DFT results

DFT (r2SCAN) predicts that PrMnCo4 in P6_3/mmc has an atomic volume of 15 Å³ per atom. r2SCAN+rVV10 predicts that Li5NS in P-6m2 has an atomic volume of 12 Å³ per atom. DFT (PBE) predicts that CaRe2B2 in I4/mmm has an atomic volume of 17 Å³ per atom. DFT (r2SCAN) predicts that CsSb2F7 in C2/m has an atomic volume of 19 Å³ per atom. When CsSb2F7 (C2/c) is measured, the volume is 18.58 Å³/atom (diffraction). DFT (r2SCAN) predicts that CeCdF6 in P2_1/m (no spin) has an atomic volume of 13 Å³ per atom. r2SCAN+rVV10 predicts that lead bismuth oxybromide (PbBiO2Br) in I4mm has an atomic volume of 20 Å³ per atom. DFT (r2SCAN) gives Sr2YSi6 in I4_1/amd an atomic volume of 22 Å³ per atom. DFT (r2SCAN) predicts that YIrSn in Pnma has an atomic volume of 21 Å³ per atom. DFT (PBE) predicts that MgAg2In in Fm-3m has an atomic volume of 19 Å³ per atom. DFT (PBE) predicts that LuOs2 in Fd-3m has an atomic volume of 18 Å³ per atom. r2SCAN+rVV10 gives cesium sodium yttrium chloride (Cs2NaYCl6) in Fm-3m an atomic volume of 30 Å³ per atom. Measurements on it find a volume of 30.97 Å³/atom (diffraction). DFT (r2SCAN) gives calcium carbide (CaC2) in Immm an atomic volume of 17 Å³ per atom. Measurements on CaC2 (P-1) find a volume of 16.32 Å³/atom (diffraction).